| crystal | symmetry | system | experiment | method | remark | result |
|---|---|---|---|---|---|---|
| NaBaCeAsO6 | F-43m, no. 216 | (001) biaxial strain, ε = -4.5% | - | DFT (PBEsol) | - | calculated band gap E<sub>g</sub> 2.1 eV |
| niobium phosphide | P6<sub>3</sub>/mmc, #194 | - | - | PET-MAD-S 1.6 (machine-learned potential) | - | atomic volume 16 Å³ per atom |
| Mg<sub>2</sub>Ge<sub>2</sub>N<sub>3</sub>Cl<sub>3</sub> | R3, #146 | +3.6% biaxial strain in the (10-10) plane | - | DFT (PBEsol) | - | electron effective mass 0.35 m0 |
| CdZn<sub>3</sub>Se<sub>3</sub>Te | Cm, #8 | -2.4% uniaxial strain along [010] | - | DFT (PBEsol) | - | lattice parameter a 15.49 Å; unit-cell parameter b 4.019 Å; lattice parameter c 7.231 Å; volumetric mass density 5.610 g cm⁻³; mean nearest-neighbor separation 2.494 Å; shortest center-to-vertex distance in the Se coordination polyhedron 2.450 Å |
| Ca<sub>2</sub>NiSn<sub>2</sub>O<sub>7</sub> | P-42<sub>1</sub>m, #113 | - | - | PBE+U | - | magnetization M 0.0 μB per atom |
| CuGaSSe | Cc | +2.4% biaxial strain in the (100) plane | - | AM05+U | - | orientationally averaged effective hole mass (harmonic average) 0.342 m0; E<sub>strain</sub> 9.750 meV per atom; average in-plane normal stress (+ tensile, − compressive) 3.198 GPa |
| Al<sub>4</sub>As<sub>3</sub>Sb | Cm, #8 | +1.5% biaxial strain in the (010) plane | - | DFT (PBEsol) | doubtful | static dielectric constant 13 |
| cesium sodium lanthanum chloride | P4/mmm, #123 | at 2 GPa | - | r2SCAN meta-GGA | doubtful | orientationally averaged effective hole mass (harmonic average) 4.317 m0 |
| MnFePtPd | Pmmm, #47 | - | - | MACE-MPA-0 (machine-learned potential) | not the ground state | bulk modulus B 179 GPa |
| Ge4S3Se5 | C2 | -2% biaxial strain in the (001) plane | - | DFT (PBE) | doubtful | electron effective mass 1.03 m0 |
| Sn<sub>3</sub>SiO<sub>8</sub> | R-3, #148 | - | - | HSE06@PBE | doubtful: the k-points may have missed a band edge, or a crossing of bands | calculated band gap E<sub>g</sub> 3.0 eV |
| PbMgSeTe | P3m1 | - | - | WC | - | calculated minimum vertical band gap 1.342 eV |
| cuprous aluminum chloride | P2/m, #10 | +2.4% uniaxial strain along [100], other dimensions held | - | PBE+D3(BJ) | - | E<sub>strain</sub> 0.579 meV per atom; uniaxial tensile stress (negative in compression) 0.529 GPa |
| CdZnSe<sub>2</sub> | R3m, #160 | - | CdZnSe2 (alloy, F-43m): band gap = 2.1 eV (experimental value quoted from Adachi's 2009 compilation) | DFT (PBEsol) | - | calculated minimum vertical band gap 0.601 eV |
| Ta<sub>2</sub>CrB<sub>2</sub> | P4/mbm, #127 | - | a = 5.905, c = 3.231 Å (powder, experimental cell quoted from ICSD 613557) | DFT (PBE) | - | volumetric mass density 12.67 g cm⁻³; mean nearest-neighbor separation 2.180 Å; lattice parameter a 5.934 Å; lattice parameter c 3.243 Å; ⟨d<sub>NN</sub>⟩ (Ta site, 6-fold coordination) 2.400 Å |
| Zr<sub>2</sub>TiSnS<sub>8</sub> | P2/m, #10 | +1.5% uniaxial strain along [100] | - | LDA (VWN) | - | D(E) averaged from about 0.4 eV below to about 0.4 eV above E<sub>F</sub> 0.156 states/eV per atom |
| BaHg<sub>2</sub>Si<sub>2</sub>Se<sub>7</sub> | Pc, #7 | +3% biaxial strain in the (001) plane | - | PET-MAD-S 1.6 (machine-learned potential) | - | E<sub>strain</sub> 4.907 meV per atom; average in-plane normal stress (+ tensile, − compressive) 0.825 GPa |
| Sc<sub>3</sub>GaO<sub>6</sub> | R-3, #148 | - | - | RPBE | doubtful: it includes the strain energy of another functional's geometry | energy difference ΔE with respect to the R3 ordered configuration -5.014 meV per atom |
| ScFeBC | P4mm | - | - | MACE-MPA-0 (machine-learned potential) | - | formation enthalpy -0.3 eV atom⁻¹ |
| CuAu3 | Pm-3m | on the lattice of LiAu3 | - | DFT (PBE) | - | direction-averaged Drude plasma frequency 7.189 eV; mean ρ<sub>0</sub> × λ over crystal directions 10.38 10⁻¹⁶ Ω m² |
| CaF2-type cobalt disilicide | - | -0.8% biaxial strain in the (001) plane | - | DFT (PBEsol) | without LO-TO splitting | highest-frequency Γ mode without LO–TO splitting 350 1/cm |
| CoCu<sub>3</sub>Al<sub>3</sub> | Imm2, #44 | - | - | MACE-MPA-0 (machine-learned potential) | - | bulk modulus B 120 GPa |
| K<sub>3</sub>Na<sub>3</sub>Cu<sub>6</sub>As<sub>4</sub> | Cm, #8 | -1.5% biaxial strain in the (001) plane | - | DFT (PBE) | - | calculated minimum vertical band gap 0.725 eV |
| SnSiO4 | Cmmm | +1.5% biaxial strain in the (010) plane, other dimensions held | - | DFT (PBEsol) | without LO-TO splitting | highest-frequency Γ mode without LO–TO splitting 794 1/cm |